Calculated properties

Ge2LaNbO6 (R3, #146) | vdW-DF-C09 (remark: doubtful) | average electron effective mass: 2.92 m₀
VCrPt4 (Pmmm) | HSE06 (remark: doubtful) | mean atomic volume: 14.9 Å3/atom
NiRh4 (C2/m, #12) | v2-sregTM | net magnetic moment μ: 0.17 Bohr magnetons per atom
Ta2BiInO8 (P-1, #2), (001)-plane biaxial strain: -1.6% | HSE06 | a-axis length: 5.275 Å | unit-cell parameter b: 7.482 Å | unit-cell edge length c: 7.731 Å | ρ: 8.996 g/cm3 | average nearest-neighbour interatomic distance: 1.967 Å | minimum distance from Bi to its nearest neighbors: 2.196 Å
HfSn2Te6 (C2/m, #12) | rVV10 (remark: without LO-TO splitting) | highest Γ-point phonon frequency: 154 cm^-1
Zn5MgO6 (C222, #21) | RS-DDH+SOC | computed bandgap energy: 3.49 eV
α-quartz SiO2, at p = 3 GPa | M06-SX | computed minimum vertical band gap: 8.818 eV [experiment: SiO2 (P42/mnm) at ambient pressure: optical gap 8.75 eV (single crystal, 290 K, optical absorption threshold)]
Sn4HgCd3S4 (Cm, #8), +1% strain applied along the [001] axis | r²SCAN | DOS within ~0.4 eV of E_F: 0.197 states/eV per atom
In2Al4P3Sb3 (P3m1) | TPSS (remark: doubtful: it includes the strain energy of another functional's geometry) | enthalpy of formation: -0.23 eV per atom
NbHf2C3 (P-3m1, #164) | HSE06 | enthalpy of formation: -0.95 eV per atom
AlScB4 (Pmmm, #47) | r²SCAN | bulk modulus B_0: 200 GPa
ZrMoW2N2 (Amm2) | PBEsol+DMFT | max. long-lived d moment (PM state): 0.099 μ_B | maximum equal-time d-shell moment: 1.754 μ_B | quasiparticle mass enhancement 1/Z: 1.035
inverse spinel SnMg2O4 (Imma, #74) | sX-LDA | computed bandgap energy: 4.13 eV
Ni2Co3Ru (P3m1, #156) | optB88-vdW | net magnetic moment μ: 0.93 Bohr magnetons per atom
ordered Hf0.5Ti0.5Te2 (P2/m, #10), at p = 1.5 GPa | r2SCAN+D3(BJ) (remark: without LO-TO splitting) | highest Γ-point phonon frequency: 254 cm^-1
AlTi5 (Cmmm, #65) | HSE06 | lowest optical-branch frequency at the BZ center (negative for an imaginary mode): 153.8 cm^-1
ordered TaW0.5Mo0.5 (Fm-3m, #225) | r²SCAN (remark: without LO-TO splitting) | highest Γ-point phonon frequency: 222 cm^-1
Ir4BiSb3P4 (P1) | HSE12 (remark: doubtful: it includes the strain energy of another functional's geometry) | mixing enthalpy with respect to P21/c IrSbP and P21/c IrBiP: 6.648 meV atom⁻¹
Te2SeSO8 (Cm, #8) | HSE06 (remark: doubtful: two programs disagree under PBEsol) | unit-cell edge length c: 4.550 Å
BaMgC2O6 (R-3) | RPA@r2SCAN | enthalpy of formation: -2.34 eV per atom [experiment: BaMgC2O6 (R-3c): formation enthalpy -2351 kJ/mol (298.15 K, temperature dependence of the solubility product)]
Ti2NbV3N6 (R3) | PET-OMat-S (machine-learned potential) | elastic modulus C44: 185.2 GPa | Poisson's ratio (Voigt–Reuss–Hill average): 0.249 | v_L (polycrystal): 9.080 km/s | S-wave velocity of the polycrystalline material: 5.252 km/s | elastic Debye temperature θ_D: 816.4 K
InSbSnS (R3m, #160) | PET-OMat-S (machine-learned potential) | mean atomic volume: 31.9 Å3/atom
VMoP (P-62m, #189) | MACE-MPA-0 (machine-learned potential) | lowest optical-branch frequency at the BZ center (negative for an imaginary mode): -54.12 cm^-1
rhombohedral TiBaO3 | HSE06 | computed bandgap energy: 3.80 eV [experiment: TiBaO3 (P4mm): band gap 3.3 eV (n-type)]